When hcp magnesium (space group P6_3/mmc) is calculated with DFT (PBEsol), the resistivity ρ at 300 K is 4 μΩ-cm. As measured, it has a resistivity of 4.46 μΩ cm (hcp, 293 K). When RuAl (space group P6_3/mmc) is calculated with DFT (PBEsol), the resistivity ρ at 300 K is 7 μΩ-cm. Measurements on RuAl (Pm-3m) find a resistivity of 14.3 μΩ cm (polycrystal, 300 K, van der Pauw). When Ni2LaSi2 (space group I4/mmm) is calculated with DFT (PBEsol), the resistivity ρ at 300 K is 26 μΩ-cm. We ran r2SCAN meta-GGA on Ta (tantalum) (space group Im-3m) (under 3 GPa pressure) and found that its resistivity ρ at 300 K is 13 μΩ-cm. Experiment gives Ta (bcc, Im-3m) at ambient pressure a resistivity of 12.5 μΩ cm (293 K). We ran r2SCAN meta-GGA on AlB2-type zirconium diboride ([11-20] axis strained uniaxially by +0.8%) and found that its resistivity ρ at 300 K is 5 μΩ-cm. In experiments on unstrained ZrB2 (AlB2-type hexagonal, P6/mmm), the resistivity is 10 μΩ cm (ceramic, 300 K, four-probe ac resistivity). We ran DFT (PBEsol) on GaTi2 (space group P6_3/mmc) (under biaxial strain of -3% in the (0001) plane) and found that its resistivity ρ at 300 K is 49 μΩ-cm. When δ-SnAu (under 4 GPa pressure) is calculated with DFT (PBEsol), the resistivity ρ at 300 K is 10 μΩ-cm. Experimentally, SnAu (nickel arsenide structure, P63/mmc) at ambient pressure has a resistivity of 10 μΩ cm (298 K, approximate). When C15 Pt2La (space group Fd-3m) is calculated with DFT (PBEsol), the resistivity ρ at 300 K is 28 μΩ-cm.